Formula, Space group, Case, Theory, Remark, Result, experiment
Hf2TiN, "P63/mmc, hexagonal", -, HSE06, -, average volume per atom 16 Å^3/atom, -
MoPd8, I4/mmm, -, EAM (force field), without LO-TO splitting, highest optical phonon frequency at Γ 189 cm^-1, -
VPt2Ag, "P4/mmm, tetragonal", -, PET-OMat-S (machine-learned potential), -, frequency of the lowest Γ-point optical mode (negative values denote imaginary frequencies) 80.68 cm^-1, -
W2IrCo, "P4/mmm, tetragonal", -, PET-OMat-S (machine-learned potential), -, average volume per atom 14 Å^3/atom, -
Ga2AlAs3, "P3m1, trigonal", -, PBEsol, -, frequency of the lowest Γ-point optical mode (negative values denote imaginary frequencies) 37.59 cm^-1, -
MoSi, "P213, cubic", -, PBEsol, -, frequency of the lowest Γ-point optical mode (negative values denote imaginary frequencies) 132.9 cm^-1, -
Li2CdBr4, P-42m, -, DSH, -, computed smallest direct gap 6.169 eV, -
Hg5SeTe4, "R3m, rhombohedral", -, PBEsol, without LO-TO splitting, highest optical phonon frequency at Γ 158 cm^-1, -
Au2GaAlSe4, "I-42m, tetragonal", -, HSE06, -, average volume per atom 24 Å^3/atom, -
Zn2SnSiO6, "R3, rhombohedral", -, r2SCAN, -, E_f -2.0 eV per atom, -
Mn2CoGe, "F-43m, cubic", "[110], [001] shear strain component = +1.5%", PBEsol, doubtful, magnetic moment 0.8 μ_B/atom, "unstrained Mn2CoGe (F-43m): saturation moment per atom = 0.7475 μB (polycrystal, 5 K, SQUID)"
GaAl2N3, "Immm, orthorhombic", pressure: 2 GPa, HSE06, -, computed smallest direct gap 4.344 eV, "GaAl2N3 (alloy, P63mc): band gap = 4.87 eV (film, optical transmittance and reflectance)"